Simulation summary

α-CuSCN
functional: HSE06+D3
lattice constant a: 6.585 Å
cell parameter along the b axis: 10.958 Å
c: 7.139 Å
lab value: a = 6.662, b = 10.994, c = 7.224 Å (diffraction, on the paper's own axes)

MoOCl2 (C2/m)
functional: r²SCANh
lattice constant a: 13.495 Å
cell parameter along the b axis: 3.762 Å
c: 6.593 Å
lattice parameter β: 105.12 degrees
lab value: a = 12.721, b = 3.755, c = 6.524 Å (monoclinic NbOCl2-type layered, on the paper's own axes)

MnNi (P4/mmm, No. 123)
functional: RPBE
lattice constant a: 2.603 Å
c: 3.596 Å
lab value: a = 2.61, c = 3.49 Å (diffraction)

Sr4V2O4(Se2O5)(SeO3)4 (Fdd2, No. 43)
functional: PBE+U
lattice constant a: 12.259 Å
cell parameter along the b axis: 26.124 Å
c: 13.281 Å
lab value: a = 12.158, b = 25.161 Å (single crystal, 296 K, single-crystal X-ray diffraction, on the paper's own axes)